r2SCAN gives Ag2HgGeS4 (space group Pc, monoclinic) a volume of 23 Å³/atom.
HSE06 gives KV3O7 (space group Pmmn) a calculated least direct gap of 1.61 eV.
the Bethe-Salpeter equation for an X-ray absorption spectrum (on r2SCAN's bands) predicts that baddeleyite-type niobium oxynitride (space group P21/c, monoclinic) has a cross-section at the first peak of the N K edge by the Bethe-Salpeter equation of 2.15 Mb.
r2SCAN+U predicts that SrCu2O2 (space group I41/amd, tetragonal) has a bulk modulus of 84 GPa.
HSE06 gives Ge3As2P (space group C2/m) a calculated band gap of 1.6 eV.
r2SCAN gives Li6ZnO4 (space group P42/nmc, tetragonal) a bulk modulus of 95 GPa.
r2SCAN predicts that a Fe2CoAl(001) slab (space group P4/nmm, tetragonal) has a surface energy of 2.3 J/m2.
r2SCAN gives Ac3N2 (space group R-3m, rhombohedral) a volume of 26 Å³/atom.
HSE06 predicts that Ag2HgSnSe2S2 (space group C2, monoclinic) has a highest vibration at Γ, without the longitudinal shift, in HSE06 of 326 cm⁻¹, a strength of the strongest infrared line in HSE06 of 376 km/mol per formula unit, a strength per volume of all the infrared lines in HSE06 of 8.35 km/mol per Å³ and a share of the strongest infrared line in the strength of all, in HSE06 of 21 %.
r2SCAN predicts that Mg6MnS8 (space group Fm-3m, cubic) has a magnetic moment of 0.0 μB/atom.
Boltzmann equation in r2SCAN+U gives rutile cobalt(II) fluoride a share of the lattice thermal conductivity that is tunnelling between modes at 300 K by the Boltzmann equation in r2SCAN+U of 3.12 % and a mean width of the phonons, as a share of their frequency, at 300 K by the Boltzmann equation in r2SCAN+U of 2.36 %.
r2SCAN gives ZrZnAl2 (space group P4/mmm, tetragonal) a magnetic moment of 0.0 μB/atom.
HSE06 gives SrCaPb2O6 (space group Pmc21, orthorhombic) a calculated least direct gap of 1.55 eV.
r2SCAN+rVV10 gives beryllium sulfate (space group I-4, tetragonal) a volume of 11 Å³/atom. Experimentally, it has a volume of 11.59 Å³/atom (diffraction).
Boltzmann equation in r2SCAN gives CdIn4Sb4Se (space group R3m) (remark: without scattering by electrons) a ratio of the best direction's lattice thermal conductivity to the worst's at 300 K by the Boltzmann equation in r2SCAN of 1.09, a lattice thermal conductivity in r2SCAN at 300 K in the worst direction of 6.09 W/(m K) and a mean lattice thermal conductivity at 300 K by the Boltzmann equation in r2SCAN of 6.45 W/(m K).
r2SCAN+rVV10 predicts that beryllium diphosphide (space group C2/c, monoclinic) has a lattice thermal conductivity in its best direction at 300 K by the Boltzmann equation in r2SCAN of 94.08 W/(m K).
r2SCAN, harmonic predicts that Pa3Te (space group Pm-3m) (at: R) has a lowest optical phonon at Γ (negative if imaginary) by r2SCAN of 112 cm⁻¹, a highest phonon at Γ without the LO shift by r2SCAN of 167 cm⁻¹, a lowest phonon among the waves that double the cell (negative if imaginary) by r2SCAN of -31 cm⁻¹, a most imaginary phonon (negative, or 0 if there is none) by r2SCAN of -31 cm⁻¹, a top of the phonon spectrum by r2SCAN of 174 cm⁻¹ and a lowest phonon at R (negative if imaginary) by r2SCAN of -31 cm⁻¹.
r2SCAN predicts that Ta2S (space group Pbcm) has a magnetic moment of 0.0 μB/atom.
r2SCAN predicts that LiTiIrAl (space group F-43m, cubic) has a volume of 14 Å³/atom.
r2SCAN gives a Ba4InBi4(100) slab (space group P42/nmc, tetragonal) a work function of 3.3 eV.
r2SCAN+rVV10 predicts that K2MgSnTe4 (space group I-42m) has a lattice thermal conductivity along a at 300 K by the Boltzmann equation in r2SCAN of 0.90 W/(m K), a lattice thermal conductivity along b at 300 K by the Boltzmann equation in r2SCAN of 0.90 W/(m K), a lattice thermal conductivity along c at 300 K by the Boltzmann equation in r2SCAN of 2.00 W/(m K), a free path beyond which half of the heat is carried at 300 K by the Boltzmann equation in r2SCAN of 20.7 nm, a mean lattice thermal conductivity with one isotope of each element at 300 K by the Boltzmann equation in r2SCAN of 1.30 W/(m K) and a share of the heat-carrying phonons' scattering that is by four-phonon collisions at 300 K by the Boltzmann equation in r2SCAN of 10.8 %.
r2SCAN gives Li4CaZn2 (space group Cmmm, orthorhombic) a magnetic moment of 0.0 μB/atom.
HSE06 gives BaGeTeO6 (space group P312, trigonal) a calculated band gap of 5.1 eV.
r2SCAN+rVV10 gives the (01-18) surface of BaTh3As4 (space group R-3m) a surface energy of 0.9 J/m2.